First-principles data

IrP2 (P21/c); DFT (r2SCAN); lattice parameter a 5.770 Å; b 5.806 Å; c 5.870 Å; lattice angle β of the conventional cell 111.3 deg [measured: a = 5.74, b = 5.79, c = 5.85 Å (powder, on the paper's own axes)]
Cs₂KRhCl₆ (Fm3̄m), Tl_K, 1 in 4; DFT (r2SCAN); lattice parameter a 10.66 Å; average of the 6 shortest interatomic distances from the doping site 2.975 Å; atomic volume change ΔΩ/Ω0 0.392 %
Ni₃In (P6₃/mmc), vanadium on the In site, 1 in 6; DFT (PBEsol); lattice parameter a 5.201 Å; c 4.162 Å; average of the 12 shortest interatomic distances from the doping site 2.524 Å; atomic volume change ΔΩ/Ω0 -2.512 %
NaCl-type neptunium antimonide; DFT (PBEsol); lattice parameter a 6.119 Å [measured: a = 6.254 Å (NaCl type)]
silver arsenate (P4̄3n), Pt_Ag, 1 in 12; DFT (r2SCAN); lattice parameter a 6.130 Å; average of the 4 shortest interatomic distances from the doping site 2.056 Å; atomic volume change ΔΩ/Ω0 -0.466 %
UNi₄Sn (F4̄3m), Zn_Sn, 1 in 4; DFT (PBEsol); lattice parameter a 6.900 Å; average of the 16 shortest interatomic distances from the doping site 2.851 Å; atomic volume change ΔΩ/Ω0 -1.962 %
Ba2CoAgN (P4/mmm), Cl substituting for N, 1 in 6; DFT (r2SCAN); lattice parameter a 5.837 Å; c 3.648 Å; average of the 2 shortest interatomic distances from the doping site 2.207 Å; atomic volume change ΔΩ/Ω0 4.859 %
Ta₄Co₅Sb₅ (I4̄); DFT (r2SCAN); lattice parameter a 9.261 Å; c 5.913 Å
Si₇C (I4̄2m); DFT (r2SCAN); lattice parameter a 5.177 Å; c 10.25 Å
Ti₂CAs (P6₃/mmc), Al_As, 5.56% Al; DFT (r2SCAN); lattice parameter a 3.185 Å; c 12.08 Å; average of the 6 shortest interatomic distances from the doping site 2.707 Å; atomic volume change ΔΩ/Ω0 0.072 %
CsMgH3 (R-3m), Ca substituting for Mg (site 1 of 2), 8.33% Ca; hybrid DFT (HSE06); lattice parameter a 6.239 Å; c 22.70 Å; average of the 6 shortest interatomic distances from the doping site 2.208 Å; atomic volume change ΔΩ/Ω0 2.410 %
chalcopyrite silver indium sulfide, Ta_In, 1 in 8; DFT (r2SCAN); lattice parameter a 5.869 Å; c 11.39 Å; average of the 4 shortest interatomic distances from the doping site 2.369 Å; atomic volume change ΔΩ/Ω0 -0.352 %
Mo₂Cr₃Fe (R3̄m); DFT (r2SCAN); lattice parameter a 4.693 Å; c 11.88 Å; volumetric mass density 8.878 g/cm^3; average nearest-neighbor distance ⟨dNN⟩ 2.492 Å; mean nearest-neighbour (NN) distance of chromium for a coordination number of 6 2.364 Å
Sr₃Ga₃Ge₂TaO₁₄ (P321), Al_Ge, 1 in 4; DFT (r2SCAN); lattice parameter a 8.413 Å; c 5.102 Å; average of the 4 shortest interatomic distances from the doping site 1.749 Å; atomic volume change ΔΩ/Ω0 0.096 %
BaCa3Se4 (P63/mmc); DFT (r2SCAN); lattice parameter a 4.294 Å; c 28.57 Å
Ti₂Pd₂GaSb (I4̄2d); DFT (r2SCAN); lattice parameter a 6.071 Å; c 12.10 Å
Zn₃Al (P4/mmm); DFT (r2SCAN); lattice parameter a 2.766 Å; c 7.758 Å
Sc₃BiTe₂ (I4/mmm); DFT (r2SCAN); lattice parameter a 4.192 Å; c 17.79 Å; volumetric mass density 6.364 g/cm^3; average nearest-neighbor distance ⟨dNN⟩ 2.958 Å; minimum nearest-neighbour distance 2.956 Å
Y₃Ni₂Zn (P4/mmm); DFT (r2SCAN); lattice parameter a 3.432 Å; c 10.30 Å; volumetric mass density 6.151 g/cm^3; average nearest-neighbor distance ⟨dNN⟩ 2.947 Å; minimum nearest-neighbour distance 2.919 Å
LiCa₂NTe (P4/mmm); DFT (r2SCAN); lattice parameter a 4.888 Å; c 4.269 Å
MgScZr₂C (P4/mmm), N_C, 1 in 6; DFT (r2SCAN); lattice parameter a 4.593 Å; c 4.557 Å; average of the 6 shortest interatomic distances from the doping site 2.278 Å; atomic volume change ΔΩ/Ω0 -0.976 %
Y3Ir2Ga9 (C2/m); DFT (r2SCAN); lattice parameter a 13.06 Å; b 9.432 Å; c 4.233 Å
CdHg₃STe₃ (Pmm2), Ag_Cd, 1 in 4; DFT (r2SCAN); lattice parameter a 4.532 Å; b 4.486 Å; c 12.82 Å; average of the 4 shortest interatomic distances from the doping site 2.679 Å; atomic volume change ΔΩ/Ω0 -0.978 %
Sc₂I₃ (C2/m), Ti_Sc (4-fold site), 8.33% Ti; r2SCAN+D3(BJ); lattice parameter a 18.30 Å; b 3.851 Å; c 10.36 Å; average of the 4 shortest interatomic distances from the doping site 2.830 Å; atomic volume change ΔΩ/Ω0 -1.003 %
Pt₃Al (Pm3̄m), Si_Al, 1 in 8; DFT (r2SCAN); lattice parameter a 3.887 Å; average of the 12 shortest interatomic distances from the doping site 2.743 Å; atomic volume change ΔΩ/Ω0 -0.180 %
Sn₂TiO₄ (P4₂/mbc), Te_Sn, 1 in 8; hybrid DFT (HSE06); lattice parameter a 8.695 Å; c 5.860 Å; average of the 3 shortest interatomic distances from the doping site 2.254 Å; atomic volume change ΔΩ/Ω0 2.663 %
MoPd₅, thin (101̄0)-oriented layer, about 8 Å thick ({11-20} on the underlying hexagonal axes); DFT (PBEsol); lattice parameter a 4.434 Å; b 4.763 Å; average nearest-neighbor distance ⟨dNN⟩ 2.674 Å; thickness between the outermost atoms 6.752 Å
NbIr (Pmma), Au substituting for Nb (site 2 of 2), 1 in 12; DFT (r2SCAN); lattice parameter a 13.74 Å; b 2.854 Å; c 4.839 Å; average of the 12 shortest interatomic distances from the doping site 2.817 Å; atomic volume change ΔΩ/Ω0 -0.326 %
BaLaAu₄ (I4̄m2), Zn_Au (site 1 of 2), 1 in 20; DFT (r2SCAN); lattice parameter a 4.280 Å; c 17.57 Å; average of the 3 shortest interatomic distances from the doping site 2.522 Å; atomic volume change ΔΩ/Ω0 -0.444 %
ZrTi₂Nb₂N₅ (I4mm); DFT (r2SCAN); lattice parameter a 3.094 Å; c 22.13 Å; volumetric mass density 6.944 g/cm^3; average nearest-neighbor distance ⟨dNN⟩ 2.135 Å; minimum nearest-neighbour distance 2.028 Å
YTaGe (P4/nmm); DFT (r2SCAN); lattice parameter a 4.028 Å; c 7.793 Å
Sc₁₂ZnIn₃ (P4/mmm); DFT (r2SCAN); lattice parameter a 4.497 Å; c 17.93 Å